Task: estimate the PET-OMAD-S (machine-learned potential) result for Lu2ZrB6 [R-3m].
Answer: cell volume per atom 10.4 Å³ per atom

Q: What does PBEsol give for Ag3RbBr4 [Pm-3m, no. 221]?
A: The cell volume per atom is 26.5 Å³ per atom.

Experimentally, Rb2WCl6 (Fm-3m) has a volume of 27.42 Å³/atom (293 K, diffraction).
Q: What does PET-MAD-S 1.6 (machine-learned potential) give for vacancy-ordered double perovskite Rb2WCl6 [Fm-3m]?
A: The cell volume per atom is 27.0 Å³ per atom.

When Pt (Fm-3m) is measured, the volume is 15.09 Å³/atom (diffraction).
Task: estimate the WC result for Pt (platinum) [Fm-3m, no. 225].
Answer: cell volume per atom 15.2 Å³ per atom

As measured, TaC (Fm-3m) has a volume of 11.04 Å³/atom (diffraction).
Q: What does PET-OMat-S (machine-learned potential) give for B1 tantalum carbide?
A: The cell volume per atom is 11.2 Å³ per atom.

Experimentally, InN (P63mc) has a volume of 15.39 Å³/atom (diffraction).
Task: estimate the PBEsol result for wurtzite InN [P63mc].
Answer: cell volume per atom 15.4 Å³ per atom

Q: What does PET-OMAD-S (machine-learned potential) give for TaMo2B6 [R-3m]?
A: The cell volume per atom is 8.8 Å³ per atom.

Q: What does r2SCAN give for WZrN [P3m1, no. 156]?
A: The cell volume per atom is 13.9 Å³ per atom.

Task: estimate the PET-MAD-S 1.6+D3(BJ) (machine-learned potential) result for AlInPAs [P3m1, no. 156] (+1.5% equibiaxial strain in (0001)).
Answer: cell volume per atom 24.5 Å³ per atom

Task: estimate the LDA result for InScY2N4 [R-3m, no. 166].
Answer: cell volume per atom 12.7 Å³ per atom

Task: estimate the PBEsol result for V2CN [P-6m2].
Answer: cell volume per atom 10.0 Å³ per atom

Task: estimate the LDA result for chalcopyrite lithium gallium telluride.
Answer: cell volume per atom 28.1 Å³ per atom

Q: What does AM05 give for Sn3Ag [P-3m1, no. 164]?
A: The cell volume per atom is 24.2 Å³ per atom.

In the lab, NaZnSb (P4/nmm) at ambient pressure shows a volume of 24.61 Å³/atom (diffraction).
Q: What does optB86b-vdW give for NaZnSb [P4/nmm] (at 1 GPa)?
A: The cell volume per atom is 23.6 Å³ per atom.

Task: estimate the LDA result for Hg2STe [P3m1, no. 156].
Answer: cell volume per atom 29.0 Å³ per atom

In the lab, GaAs (F-43m) shows a volume of 22.59 Å³/atom (diffraction).
Q: What does PBE give for zinc-blende GaAs [F-43m]?
A: The cell volume per atom is 24.0 Å³ per atom.